| Crystal | Symmetry | System | Method | Remark | Result | observed |
|---|---|---|---|---|---|---|
| Fe5Ge | P-3m1 | - | PET-OMat-S (machine-learned potential) | - | elastic tensor component C44 57.04 GPa; Poisson's ratio (Hill) 0.298; longitudinal wave speed c_L in a polycrystal 5.206 km/s; transverse wave speed c_T in a polycrystalline solid 2.794 km/s; θ_D from elastic constants 409.3 K | - |
| lead lutetium oxide (Pb2Lu2O5) | P4/mmm, No. 123 | lattice parameters set to Ba2Lu2O5 values | HISS+SOC | - | elastic tensor component C44 22.37 GPa | - |
| Ti2FePt9 intermetallic | P4/mmm, No. 123 | - | PET-OMat-S (machine-learned potential) | not the ground state | elastic tensor component C44 123.6 GPa; Poisson's ratio (Hill) 0.311; longitudinal wave speed c_L in a polycrystal 4.465 km/s; transverse wave speed c_T in a polycrystalline solid 2.338 km/s; θ_D from elastic constants 314.4 K | - |
| Rb1 S1 Sc1 Se1 | R3m, No. 160 | - | SevenNet-l3i5 (machine-learned potential) | - | elastic tensor component C44 24.50 GPa; Poisson's ratio (Hill) 0.259; longitudinal wave speed c_L in a polycrystal 4.435 km/s; transverse wave speed c_T in a polycrystalline solid 2.530 km/s; θ_D from elastic constants 282.2 K | - |
| hafnium titanium nitride (HfTi4N5) | I4/mmm, No. 139 | - | GFN1-xTB (tight binding) | - | elastic tensor component C44 100.6 GPa; Poisson's ratio (Hill) 0.288; longitudinal wave speed c_L in a polycrystal 6.891 km/s; transverse wave speed c_T in a polycrystalline solid 3.761 km/s; θ_D from elastic constants 592.1 K | - |
| chalcopyrite AgInTe2 | - | - | DFT (PBEsol) | - | elastic tensor component C44 20.23 GPa; Poisson's ratio (Hill) 0.353; longitudinal wave speed c_L in a polycrystal 3.259 km/s; transverse wave speed c_T in a polycrystalline solid 1.551 km/s; θ_D from elastic constants 162.0 K | longitudinal speed of sound = 3.12 km/s (at room temperature, by ultrasonic pulse-echo, on a polycrystal), transverse speed of sound = 1.516 km/s (diamond-like, ceramic, ultrasonic resonance interference), Debye temperature = 156 K (chalcopyrite, calorimetric, 0 K value, low-temperature specific heat) |
| Hf3Zr3PtSb2 | P-62m | - | PET-OMat-S (machine-learned potential) | - | elastic tensor component C44 64.12 GPa; Poisson's ratio (Hill) 0.328; longitudinal wave speed c_L in a polycrystal 4.123 km/s; transverse wave speed c_T in a polycrystalline solid 2.087 km/s; θ_D from elastic constants 249.5 K | - |
| iron gallium germanide (Fe6GaGe) | P-6m2, No. 187 | - | PET-OMat-S (machine-learned potential) | - | elastic tensor component C44 49.13 GPa; Poisson's ratio (Hill) 0.277; longitudinal wave speed c_L in a polycrystal 5.037 km/s; transverse wave speed c_T in a polycrystalline solid 2.799 km/s; θ_D from elastic constants 404.7 K | - |
| calcium tin sulfide (CaSn2S3) | I4/mmm, No. 139 | - | PET-OMAD-S (machine-learned potential) | - | elastic tensor component C44 10.34 GPa; Poisson's ratio (Hill) 0.311; longitudinal wave speed c_L in a polycrystal 4.561 km/s; transverse wave speed c_T in a polycrystalline solid 2.387 km/s; θ_D from elastic constants 278.0 K | - |
| fluorite-type CoSi2 | - | - | DFT-LDA | - | elastic tensor component C44 98.70 GPa; Poisson's ratio (Hill) 0.329; longitudinal wave speed c_L in a polycrystal 7.683 km/s; transverse wave speed c_T in a polycrystalline solid 3.881 km/s; θ_D from elastic constants 561.5 K | C44 = 84 GPa (single crystal, 298 K, ultrasonic), Debye temperature = 520 K (calorimetric, low-temperature specific heat) |
| PtSn4 | P3121 | - | PET-OMat-S (machine-learned potential) | - | elastic tensor component C44 23.96 GPa; Poisson's ratio (Hill) 0.352; longitudinal wave speed c_L in a polycrystal 3.120 km/s; transverse wave speed c_T in a polycrystalline solid 1.489 km/s; θ_D from elastic constants 170.0 K | PtSn4 (orthorhombic PtSn4-type, Ccce): Debye temperature = 210 K (single crystal, calorimetric, specific heat) |
| Ag1 Cs4 O2 Rb1 Se1 | P4/mmm, No. 123 | - | SevenNet-l3i5 (machine-learned potential) | - | elastic tensor component C44 3.87 GPa; Poisson's ratio (Hill) 0.345; longitudinal wave speed c_L in a polycrystal 2.656 km/s; transverse wave speed c_T in a polycrystalline solid 1.291 km/s; θ_D from elastic constants 128.4 K | - |
| ScTaMoIr intermetallic | F-43m, No. 216 | - | DFT (PBEsol) | - | elastic tensor component C44 79.35 GPa; Poisson's ratio (Hill) 0.317; longitudinal wave speed c_L in a polycrystal 5.025 km/s; transverse wave speed c_T in a polycrystalline solid 2.599 km/s; θ_D from elastic constants 342.8 K | - |
| O6 Pt1 Sb1 Tl1 | P312, No. 149 | - | MACE-MPA-0 (machine-learned potential) | - | elastic tensor component C44 33.32 GPa; Poisson's ratio (Hill) 0.293; longitudinal wave speed c_L in a polycrystal 4.194 km/s; transverse wave speed c_T in a polycrystalline solid 2.270 km/s; θ_D from elastic constants 318.8 K | - |
| lithium lead bromide (LiPbBr3) | Pm-3m, No. 221 | - | HSE06 hybrid DFT | - | elastic tensor component C44 2.13 GPa; Poisson's ratio (Hill) 0.352 | - |
| SrNb2O6 | P-31m | - | SevenNet-0 (machine-learned potential) | - | elastic tensor component C44 30.66 GPa; Poisson's ratio (Hill) 0.323; longitudinal wave speed c_L in a polycrystal 5.372 km/s; transverse wave speed c_T in a polycrystalline solid 2.749 km/s; θ_D from elastic constants 372.3 K | - |
| zirconium chromium indium carbide (Zr3CrIn2C2) | P3m1, No. 156 | - | SevenNet-l3i5 (machine-learned potential) | - | elastic tensor component C44 40.42 GPa; Poisson's ratio (Hill) 0.313; longitudinal wave speed c_L in a polycrystal 5.101 km/s; transverse wave speed c_T in a polycrystalline solid 2.659 km/s; θ_D from elastic constants 343.4 K | - |
| TiMnAu4Zn2 | P4/mmm | - | PET-OMat-S (machine-learned potential) | - | elastic tensor component C44 52.41 GPa; Poisson's ratio (Hill) 0.423; longitudinal wave speed c_L in a polycrystal 3.332 km/s; transverse wave speed c_T in a polycrystalline solid 1.217 km/s; θ_D from elastic constants 161.8 K | - |
| B2 Ba1 Be2 F2 Mg1 O6 | P-3, No. 147 | - | PET-OMat-S (machine-learned potential) | - | elastic tensor component C44 47.60 GPa; Poisson's ratio (Hill) 0.218; longitudinal wave speed c_L in a polycrystal 7.137 km/s; transverse wave speed c_T in a polycrystalline solid 4.284 km/s; θ_D from elastic constants 643.6 K | - |
| Ag6 O6 Te1 | R-3, No. 148 | - | SevenNet-0 (machine-learned potential) | doubtful: it relaxed to a cell whose proportions differ from the given one's by over 8% | elastic tensor component C44 16.97 GPa; Poisson's ratio (Hill) 0.387; longitudinal wave speed c_L in a polycrystal 2.857 km/s; transverse wave speed c_T in a polycrystalline solid 1.225 km/s; θ_D from elastic constants 165.4 K | - |
| hafnium zirconium tin oxide (HfZrSnO6) | I4mm, No. 107 | - | MACE-MPA-0 (machine-learned potential) | - | elastic tensor component C44 33.90 GPa; Poisson's ratio (Hill) 0.340; longitudinal wave speed c_L in a polycrystal 6.611 km/s; transverse wave speed c_T in a polycrystalline solid 3.259 km/s; θ_D from elastic constants 487.3 K | - |
| calcium vanadium oxide (CaV2O6) | P-31m, No. 162 | - | MACE-MPA-0 (machine-learned potential) | - | elastic tensor component C44 31.13 GPa; Poisson's ratio (Hill) 0.318; longitudinal wave speed c_L in a polycrystal 6.732 km/s; transverse wave speed c_T in a polycrystalline solid 3.476 km/s; θ_D from elastic constants 499.8 K | - |
| Mn5Ni intermetallic | P63/mmc, No. 194 | - | MACE-MPA-0 (machine-learned potential) | - | elastic tensor component C44 68.34 GPa; Poisson's ratio (Hill) 0.275; longitudinal wave speed c_L in a polycrystal 5.614 km/s; transverse wave speed c_T in a polycrystalline solid 3.125 km/s; θ_D from elastic constants 453.1 K | - |
| cadmium scandium aluminum oxide (Cd4ScAlO7) | P63/mmc, No. 194 | - | SevenNet-0 (machine-learned potential) | - | elastic tensor component C44 18.09 GPa; Poisson's ratio (Hill) 0.400; longitudinal wave speed c_L in a polycrystal 5.177 km/s; transverse wave speed c_T in a polycrystalline solid 2.112 km/s; θ_D from elastic constants 292.7 K | - |
| Mn4Ni5 intermetallic | I4/mmm, No. 139 | - | PET-OMat-S (machine-learned potential) | not the ground state | elastic tensor component C44 122.5 GPa; Poisson's ratio (Hill) 0.231; longitudinal wave speed c_L in a polycrystal 5.219 km/s; transverse wave speed c_T in a polycrystalline solid 3.089 km/s; θ_D from elastic constants 454.7 K | - |
| hexagonal Mn3Sn | P63/mmc | at 2 GPa | SevenNet-l3i5 (machine-learned potential) | - | elastic tensor component C44 62.64 GPa; Poisson's ratio (Hill) 0.294; longitudinal wave speed c_L in a polycrystal 4.834 km/s; transverse wave speed c_T in a polycrystalline solid 2.611 km/s; θ_D from elastic constants 360.0 K | Mn3Sn (hexagonal kagome, antiferromagnetic, P63/mmc) at ambient pressure: C44 = 52 GPa (single crystal, 300 K, resonant ultrasound spectroscopy) |
| CoPtCu3Al3 intermetallic | P4mm, No. 99 | lattice parameters set to CoPtNi3Al3 values | MACE-MPA-0 (machine-learned potential) | - | elastic tensor component C44 125.3 GPa; Poisson's ratio (Hill) 0.354; longitudinal wave speed c_L in a polycrystal 5.789 km/s; transverse wave speed c_T in a polycrystalline solid 2.750 km/s; θ_D from elastic constants 399.9 K | - |
| Ni2InCuSn4 | P-3m1 | on the lattice of Ni2PdCuSn4 | SevenNet-l3i5 (machine-learned potential) | - | elastic tensor component C44 37.60 GPa; Poisson's ratio (Hill) 0.412; longitudinal wave speed c_L in a polycrystal 4.146 km/s; transverse wave speed c_T in a polycrystalline solid 1.602 km/s; θ_D from elastic constants 204.0 K | - |
| gold copper phosphide (Au2CuP) | P4/mmm, No. 123 | - | PET-MAD-S 1.6 (machine-learned potential) | - | elastic tensor component C44 23.73 GPa; Poisson's ratio (Hill) 0.417 | - |
| Bi1 Ge1 Se3 | R-3, No. 148 | - | PET-OMAD-S+D3(BJ) (machine-learned potential) | - | elastic tensor component C44 22.19 GPa; Poisson's ratio (Hill) 0.286 | - |
| cadmium iridium fluoride (CdIrF6) | R-3, No. 148 | lattice parameters set to HgIrF6 values | SevenNet-0 (machine-learned potential) | - | elastic tensor component C44 20.20 GPa; Poisson's ratio (Hill) 0.164; longitudinal wave speed c_L in a polycrystal 2.157 km/s; transverse wave speed c_T in a polycrystalline solid 1.367 km/s; θ_D from elastic constants 180.6 K | - |
| gadolinium platinum germanide (GdPt3Ge) | P4mm, No. 99 | - | PET-OMat-S (machine-learned potential) | - | elastic tensor component C44 50.04 GPa; Poisson's ratio (Hill) 0.309; longitudinal wave speed c_L in a polycrystal 3.739 km/s; transverse wave speed c_T in a polycrystalline solid 1.964 km/s; θ_D from elastic constants 245.0 K | - |